First-principles data

GaInO3 (space group R-3), +1% equibiaxial strain in (0001)
functional: HSE06@PBE
calculated lowest direct bandgap: 3.393 eV
measured: unstrained GaInO3 (β-Ga2O3 type, C2/m): band gap 3.3 eV (approximate)

NbTiSr2O6 (space group P4/mmm)
functional: DFT (r2SCAN)
density of states at the Fermi energy: 0.210 states/eV per atom

rhombohedral lanthanum aluminium oxide
functional: DFT-PBE
elastic stiffness c33: 378.0 GPa
elastic stiffness c44: 92.10 GPa
Poisson's ratio (Hill): 0.344
aggregate compressional wave velocity VP: 6.439 km/s
shear sound speed (polycrystalline): 3.141 km/s
θD from the mean sound velocity: 470.3 K
measured: C33 411 GPa (Brillouin scattering and ultrasound), C44 121 GPa (Brillouin scattering and ultrasound)

MoW2O9 (space group Cmmm), +1.5% strain along [010], no Poisson relaxation
functional: DFT-PBE
nearest-neighbor distance averaged over all atoms: 1.921 Å
shortest O–neighbor distance in the first coordination shell: 1.915 Å
first-shell O bond distance (max.): 1.937 Å

cubic perovskite strontium zirconium trioxide
functional: DFT (LDA)
remark: doubtful
mh* (harmonic average over directions): 1.201 m0

GaIn3N3As (space group Pm)
functional: DFT (r2SCAN)
atomic volume: 17.2 Å^3/atom

platinum(IV) selenide, 2D sheet, in-plane εxx = εyy = +2.4%
functional: DFT-PBE
nearest-neighbor distance averaged over all atoms: 2.548 Å
vertical height h between the lowest and highest atoms: 2.519 Å
shortest Se–neighbor distance in the first coordination shell: 2.548 Å
first-shell Se bond distance (max.): 2.548 Å

ScIn2GaO6 (space group R3), +2% biaxial strain in the (0001) plane
functional: hybrid DFT (HSE06)
calculated lowest direct bandgap: 3.630 eV

Pb3HgTe4 (space group R3m)
functional: DFT-PBEsol
CBM effective mass: 0.11 m0

BST 50/50 (space group Fm-3m)
functional: DFT-PBEsol
Hill shear modulus: 117.3 GPa
VRH-averaged elastic modulus E: 290.1 GPa
elastic stiffness c11: 333.9 GPa
elastic stiffness c12: 107.7 GPa
elastic stiffness c44: 120.2 GPa

NbZrN2 (space group P-1)
functional: DFT (r2SCAN)
DOS near EF (about ±0.4 eV): 0.346 states/eV per atom
energy per atom referenced to the Pmma atomic arrangement: -22.03 meV per atom

YCo2Si2 (space group I4/mmm)
functional: PET-OMAD-S (machine-learned potential)
atomic volume: 14.2 Å^3/atom

InAlO3 (space group P63/mmc), +1% uniaxial strain along [0001], other dimensions held
functional: DFT-PBEsol
lowest zone-centre optic mode frequency (negative when imaginary): 89.77 cm^-1
one-third of the trace of the high-frequency dielectric tensor: 3.980
directionally averaged long-wavelength refractive index: 1.995
optical anisotropy Δn (ne − no): -0.050

GeSi2O6 (space group C222), +1.6% strain along [001], no Poisson relaxation
functional: HSE06@PBE
calculated band gap Eg: 6.23 eV

copper thiogallate (space group P3m1), -2% equibiaxial strain in (10-10)
functional: PET-OMAD-S (machine-learned potential)
atomic volume: 18.1 Å^3/atom
measured: unstrained CuGaS2 (I-42d): volume 18.75 Å³/atom (diffraction)

Mg2SnSiN4 (space group I-4), at 2 GPa
functional: DFT-PBEsol
lattice constant a: 4.692 Å
c: 8.755 Å
ρ_calc: 4.332 g cm⁻³
nearest-neighbor distance averaged over all atoms: 1.878 Å
shortest Sn–neighbor distance in the first coordination shell: 2.057 Å
first-shell Sn bond distance (max.): 2.057 Å

Zn3MgS2Se2 (space group Pm), strained +1.2% in shear between [001] and [100]
functional: DFT-PBE
calculated band gap Eg: 1.60 eV

Hf3Zr (space group Pmm2), -1.2% biaxial strain in the (010) plane
functional: DFT-PBE
DOS near EF (about ±0.2 eV): 0.828 states/eV per atom
mean Fermi speed: 3.199 10⁵ m/s

TaSnSe4 (space group P-3m1)
functional: PBE+D3(BJ)
ρ_calc: 7.457 g cm⁻³
nearest-neighbor distance averaged over all atoms: 2.678 Å
lattice constant a: 3.583 Å
c: 24.65 Å
mean bond length between the Ta site and its 6 nearest neighbours: 2.633 Å

MgCu2-type Rh2Ba
functional: DFT (r2SCAN)
incompressibility: 104 GPa

CrWO6 (space group P4/mmm)
functional: DFT-PBEsol
DOS near EF (about ±0.2 eV): 0.429 states/eV per atom
Hill shear modulus: 119.6 GPa
VRH-averaged elastic modulus E: 307.1 GPa
elastic stiffness c11: 591.6 GPa
elastic stiffness c12: 57.67 GPa
elastic stiffness c13: 59.70 GPa

KCdF3 (space group Pm-3m), on the lattice of KZnF3
functional: RPBE
calculated band gap Eg: 3.49 eV

V2TiHfO8 (space group P2), ε_biax = +1.6% in the (001) plane, all other strains zero
functional: DFT-PBE
remark: doubtful
strain energy: 6.885 meV per atom

Zn2SSe (space group P63mc)
functional: Stillinger-Weber (force field)
atomic volume: 21.4 Å^3/atom

Ni2LaSi3 (space group P6/mmm)
functional: PET-OMat-S (machine-learned potential)
incompressibility: 120 GPa

Ga3As2Sb (space group I-4m2)
functional: DFT-PBEsol
remark: doubtful: the k-mesh, or the interpolation on it, may be too coarse
elastic stiffness c44: 43.70 GPa
Poisson's ratio (Hill): 0.251
estimated Vickers hardness (empirical correlation): 5.309 GPa
aggregate compressional wave velocity VP: 4.421 km/s
shear sound speed (polycrystalline): 2.548 km/s
θD from the mean sound velocity: 289.7 K

W2S3Se, 2D sheet, +3% uniaxial strain along the shortest lattice vector
functional: DFT-PBE
remark: doubtful
valence band maximum below the vacuum level: 5.34 eV

Ga7P4As2Sb (space group Cm)
functional: SevenNet-l3i5 (machine-learned potential)
formation energy: -0.34 eV/atom

α-quicksilver
functional: DFT-PBEsol
calculated band gap Eg: 0.00 eV
measured: band gap 0 eV (solid, a metal, no gap)

Ga5AlN6 (space group R3), -1.6% uniaxial strain along [0001]
functional: DFT-PBE
CBM effective mass: 0.19 m0

chalcopyrite magnesium silicon nitride
functional: HSE06@PBE
calculated lowest direct bandgap: 4.974 eV
measured: MgSiN2 (Pna21): smallest direct gap 6.35 eV (film, optical transmittance)

B2 ruthenium monosilicide, P = 3 GPa
functional: DFT (r2SCAN)
remark: doubtful
DOS near EF (about ±0.2 eV): 0.098 states/eV per atom